Computed values

RbNaZn2P2 [Pmma] / r2SCAN+rVV10 (remark: without LO-TO splitting) / highest zone-center phonon frequency: 363 cm⁻¹
sodium iron selenide (NaFeSe₂) [C2/c] / r2SCAN+rVV10 / volume: 23.8 Å³ per atom
cesium rhodium silicide (CsRh₂Si₂) [I4/mmm] / r2SCAN+rVV10 / share of sunlight that a flat surface absorbs: 59 % / plasmonic quality −ε1/ε2 at 633 nm: 0.00 / reflectance at 633 nm: 37 % / contrast of the reflectance between polarisations at 633 nm: 20 points
lithium strontium hafnium fluoride (Li₂SrHfF₈) [I-4] / r²SCAN / formation energy: -3.85 eV per atom
lanthanum tantalate [Cmc2₁] / r²SCAN / electronic permittivity: 4.69 / lowest optical vibration at Γ: 53 cm⁻¹ / highest vibration at Γ, with the longitudinal shift: 851 cm⁻¹ / mean frequency of the polar vibrations: 120 cm⁻¹ [experimental value: LaTaO4 (monoclinic P21/c): electronic permittivity 4.63 (ceramic, 300 K, infrared reflectivity fit)]
gallium aluminum nitride (Ga₂AlN₃) [Pmn2₁] / a calculation of effective masses (r2SCAN on HSE06's structure, without spin-orbit coupling) / mean hole mass in r2SCAN: 0.75 mₑ / density-of-states mass of the electrons: 0.23 mₑ / electron mass in the lightest direction: 0.23 mₑ / electron mass in the heaviest direction: 0.24 mₑ / electrons' distance to the next band at their edge: 0.87 eV / density-of-states mass of the holes: 1.46 mₑ
cesium indium chromium iodide (Cs₂InCrI₆) [Fm-3m] / r²SCAN / net magnetic moment: 0.00 μB per atom
intermetallic ScZnAl₂ [P4/mmm] / GGA-PBEsol / formation energy: -0.44 eV per atom
pseudowollastonite-type barium germanate / r²SCAN (remark: without LO-TO splitting) / highest zone-center phonon frequency: 869 cm⁻¹
zircon-type yttrium arsenate [I4₁/amd] / r²SCAN / electronic permittivity: 3.34 / lowest optical vibration at Γ: 92 cm⁻¹ / highest vibration at Γ, with the longitudinal shift: 936 cm⁻¹ / mean frequency of the polar vibrations: 259 cm⁻¹
lithium gold iodide (Li₂AuI₃) [P-42₁m] / r2SCAN+rVV10 / density: 5.01 g/cm³ / energy above competing phases: 30 meV/atom / cohesive energy: 2.80 eV/atom
GeBrF [P2₁/c], gap: HSE06 / the Bethe-Salpeter equation (on r2SCAN's bands, from HSE06's gap) / photon energy of the first bright exciton (counted from HSE06's gap): 3.76 eV